Simulation summary

1. SnGeSeTe [R3m], under uniaxial strain of +1% in the [0001] direction: HSE06 theoretical band gap 0.3 eV
2. Y2ZrN3 [P-3m1]: RPA@r2SCAN formation energy -1.9 eV/atom
3. PbSi8C [R3m]: PBEsol (remark: doubtful) near-Fermi-level density of states (DOS, window half-width ≈ 0.2 eV) 0.230 states/eV per atom
4. TiAgZn6 [P4/mmm]: PBEsol near-Fermi-level density of states (DOS, window half-width ≈ 0.2 eV) 0.363 states/eV per atom
5. MgSc2Ir [P4/mmm], +1% biaxial strain in the (110) plane, other dimensions held: r2SCAN theoretical band gap 0.0 eV
6. Hf2SnGeO8 [Cmmm], on the lattice of Hf2TiGeO8: MACE-MPA-0 (machine-learned potential) incompressibility 226 GPa
7. Al2B6N5P3 [P3m1], -2% uniaxial strain along [1-100]: r2SCAN absorption edge at α = 10 μm⁻¹ 3.718 eV, reflectance R at λ = 589 nm 21.42 %, n(589 nm) 2.723, k (589 nm) 0.023, n(193 nm) 3.055, k (193 nm) 1.374
8. MgCdZnHgTe4 [Pmm2], -1% uniaxial strain along [010]: HSE12s theoretical lowest direct bandgap 1.496 eV
9. Co3Ni [P63/mmc], -2.4% uniaxial strain along [1-100]: r2SCAN near-Fermi-level density of states (DOS, window half-width ≈ 0.2 eV) 0.557 states/eV per atom, spin polarization P close to the Fermi level -55.85 %, max. atomic spin moment ms 1.841 Bohr magnetons
10. Sr2GeS3 [C2/c]: PBEsol median optical transition energy 4.615 eV
11. B2PAs [I-42d], under uniaxial strain of -0.8% in the [001] direction: TASK CBM effective mass 0.28 m₀
12. Sn3TeSeS4, two-dimensional (2D) nanosheet: HSE06@PBE (remark: doubtful) valence band maximum below the vacuum level 6.5 eV
13. NbGeO4 [Cmmm]: BEEF-vdW near-Fermi-level density of states (DOS, window half-width ≈ 0.2 eV) 0.260 states/eV per atom
14. SnPt3Te8 [P2/m]: PBEsol near-Fermi-level density of states (DOS, window half-width ≈ 0.4 eV) 0.382 states/eV per atom, energy relative to the ordered P-3m1 structure 7.201 meV atom⁻¹
15. Al3Se2S [C2/c]: PBEsol theoretical band gap 0.0 eV
16. CsAuF6 [R-3]: HSE06 (remark: doubtful) directionally averaged hole effective mass (harmonic mean) 6.572 m₀
17. Mg3Ag2P2Te [P4/mmm]: SevenNet-l3i5 (machine-learned potential) min. optical phonon freq. at Γ (imag. as negative) -103.6 cm-1
18. Co6Ni2AgAl6 [Fmmm]: PET-OMat-S (machine-learned potential) incompressibility 152 GPa
19. In5AlP3Sb3 [Amm2]: PBEsol near-Fermi-level density of states (DOS, window half-width ≈ 0.4 eV) 0.366 states/eV per atom
20. cubic LaAlO3, -1% isotropic strain within the (001) plane: LDA theoretical lowest direct bandgap 3.424 eV [observed: unstrained LaAlO3 (R-3c): band gap 5.6 eV (single crystal, optical measurement)]
21. fluorite-type SiO2 [Fm-3m]: LDA theoretical lowest direct bandgap 1.843 eV [observed: SiO2 (P42/mnm): optical gap 8.75 eV (single crystal, 290 K, optical absorption threshold)]
22. CsTaCl6 [F-43m]: r2SCAN modulus of rigidity (Hill average) 2.52 GPa, E_Hill 6.69 GPa, elastic modulus C11 8.54 GPa, elastic modulus C12 5.45 GPa, elastic modulus C44 3.50 GPa
23. Zr4SiCdC2 [P-6m2]: PET-MAD-S 1.6 (machine-learned potential) modulus of rigidity (Hill average) 51.30 GPa, E_Hill 134.8 GPa, elastic modulus C11 211.2 GPa, elastic modulus C12 73.91 GPa, elastic modulus C13 83.07 GPa, elastic modulus C33 186.7 GPa
24. Cd2SeTe [Pmn21]: LDA incompressibility 50 GPa